DFT results

Q: What does WC give for LaB6 (space group Pm-3m) (-0.8% biaxial strain in the (001) plane)?
A: The DOS within ~0.2 eV of EF is 0.128 states/eV per atom.

Task: estimate the r²SCAN result for intermetallic ZrIr₃ (space group P6₃/mmc).
Answer: DOS within ~0.2 eV of EF 0.586 states/eV per atom

Task: estimate the r²SCAN result for L12 ScGa3 (space group Pm-3m) (-0.75% biaxial strain in the (111) plane).
Answer: DOS within ~0.2 eV of EF 0.411 states/eV per atom, direction-averaged Drude plasma frequency 7.056 eV, ab-plane unscreened plasma frequency 7.000 eV, intraband plasma frequency ωp (E ∥ c) 7.167 eV, ρ × λ (directional average) 9.204 10⁻¹⁶ Ω m² and basal-plane ρλ 9.357 10⁻¹⁶ Ω m²

Task: estimate the r²SCAN result for thallium (space group P6₃/mmc).
Answer: DOS within ~0.2 eV of EF 0.412 states/eV per atom and average vF 11.31 10⁵ m/s

Task: estimate the r²SCAN result for SrCuP (strontium copper phosphide) (space group P6₃/mmc).
Answer: DOS within ~0.2 eV of EF 0.067 states/eV per atom

Task: estimate the PBEsol result for ordered Nb₀.₇₅Ta₀.₂₅N (space group P6̄m2) (lattice parameters set to Nb₃VN₄ values).
Answer: DOS within ~0.2 eV of EF 0.184 states/eV per atom

Q: What does r²SCAN give for WTaN₂ (tungsten tantalum nitride) (space group P3m1)?
A: The DOS within ~0.2 eV of EF is 0.743 states/eV per atom and the average vF is 2.638 10⁵ m/s.

Q: What does r²SCAN give for intermetallic AuGa₂ (space group Fm3̄m) (uniaxial strain ∥ [001]: -1.5%)?
A: The DOS within ~0.2 eV of EF is 0.291 states/eV per atom, the average vF is 11.55 10⁵ m/s, the direction-averaged Drude plasma frequency is 7.722 eV, the ab-plane unscreened plasma frequency is 7.802 eV, the intraband plasma frequency ωp (E ∥ c) is 7.560 eV and the ρ × λ (directional average) is 10.68 10⁻¹⁶ Ω m².

Q: What does PBE give for rock-salt LaAs (space group Fm-3m) (remark: doubtful)?
A: The DOS within ~0.2 eV of EF is 0.101 states/eV per atom.

Task: estimate the PBE result for PbGe (lead germanide) (space group F4̄3m) (lattice parameters set to SnGe values).
Answer: DOS within ~0.2 eV of EF 0.137 states/eV per atom

Q: What does LDA give for LuRu (space group Pm-3m)?
A: The DOS within ~0.2 eV of EF is 1.030 states/eV per atom and the average vF is 4.925 10⁵ m/s.

Task: estimate the PBEsol+SOC result for TiAl3-type TaGa₃ (+2.4% biaxial (001) strain at constant perpendicular cell length).
Answer: DOS within ~0.2 eV of EF 0.232 states/eV per atom

Task: estimate the PBEsol result for ordered Nb₀.₂₅Ta₀.₇₅ (space group P4/mmm).
Answer: DOS within ~0.2 eV of EF 1.393 states/eV per atom, average vF 5.197 10⁵ m/s, arithmetic mean of the Voigt and Reuss shear moduli 63.74 GPa, Young's modulus (Voigt–Reuss–Hill average) 173.0 GPa, stiffness matrix element C11 284.1 GPa and stiffness matrix element C12 157.8 GPa

Task: estimate the PBE result for intermetallic CuAl₄ (space group I4/mmm).
Answer: DOS within ~0.2 eV of EF 0.350 states/eV per atom

Q: What does PBEsol give for As1 Nb1 Si1 (space group P4/nmm)?
A: The DOS within ~0.2 eV of EF is 0.197 states/eV per atom, the direction-averaged Drude plasma frequency is 2.056 eV, the ab-plane unscreened plasma frequency is 2.126 eV, the intraband plasma frequency ωp (E ∥ c) is 1.907 eV, the ρ × λ (directional average) is 49.16 10⁻¹⁶ Ω m² and the basal-plane ρλ is 44.57 10⁻¹⁶ Ω m².

Q: What does LDA give for C54 titanium disilicide (space group Fddd) (P = 8 GPa)?
A: The DOS within ~0.2 eV of EF is 0.349 states/eV per atom.

Task: estimate the PBE result for beta1-Cu3Al (space group Fm-3m) (at 20 GPa).
Answer: DOS within ~0.2 eV of EF 0.256 states/eV per atom and average vF 11.94 10⁵ m/s

Q: What does PBEsol give for B1 Hf1 Si1 Zr1 (space group P4/mmm)?
A: The DOS within ~0.2 eV of EF is 0.387 states/eV per atom, the average vF is 6.765 10⁵ m/s, the arithmetic mean of the Voigt and Reuss shear moduli is 72.57 GPa, the Young's modulus (Voigt–Reuss–Hill average) is 186.1 GPa, the stiffness matrix element C11 is 233.6 GPa and the stiffness matrix element C12 is 153.6 GPa.

Task: estimate the LDA+SOC result for fluorite-type AuIn₂ ((001) in-plane biaxial strain of -1%).
Answer: DOS within ~0.2 eV of EF 0.348 states/eV per atom and average vF 10.95 10⁵ m/s

Task: estimate the PBE result for intermetallic RePt (space group Pmma).
Answer: DOS within ~0.2 eV of EF 0.922 states/eV per atom, average vF 3.514 10⁵ m/s, arithmetic mean of the Voigt and Reuss shear moduli 132.7 GPa, Young's modulus (Voigt–Reuss–Hill average) 349.3 GPa, Hill-averaged Poisson ratio 0.316 and longitudinal wave speed cL in a polycrystal 4.845 km s⁻¹

Task: estimate the WC result for fcc lanthanum (+2% biaxial (001) strain at constant perpendicular cell length).
Answer: DOS within ~0.2 eV of EF 1.847 states/eV per atom and average vF 4.414 10⁵ m/s

Q: What does r²SCAN give for CdI2-type palladium ditelluride (uniaxial strain ∥ [112̄0]: -4.5%)?
A: The DOS within ~0.2 eV of EF is 0.451 states/eV per atom, the average vF is 6.975 10⁵ m/s, the direction-averaged Drude plasma frequency is 5.543 eV, the ρ × λ (directional average) is 13.30 10⁻¹⁶ Ω m², the strain-induced change in total energy is 12.84 meV atom⁻¹ and the σ_uniaxial (tensile > 0) is -3.516 GPa.
In the lab, unstrained PdTe2 (P-3m1) shows a plasma energy of 4.5 eV (in the basal plane, 10 K, infrared reflectivity).

Q: What does PBEsol give for LiGaGe (lithium gallium germanide) (space group F4̄3m)?
A: The DOS within ~0.2 eV of EF is 0.031 states/eV per atom, the arithmetic mean of the Voigt and Reuss shear moduli is 44.86 GPa, the Young's modulus (Voigt–Reuss–Hill average) is 105.9 GPa, the stiffness matrix element C11 is 107.1 GPa, the stiffness matrix element C12 is 29.20 GPa and the stiffness matrix element C44 is 49.29 GPa.

Task: estimate the PBEsol result for strontium digallide (space group P6/mmm).
Answer: DOS within ~0.2 eV of EF 0.452 states/eV per atom, average vF 5.297 10⁵ m/s, arithmetic mean of the Voigt and Reuss shear moduli 34.33 GPa, Young's modulus (Voigt–Reuss–Hill average) 82.77 GPa, stiffness matrix element C11 113.7 GPa and stiffness matrix element C12 27.82 GPa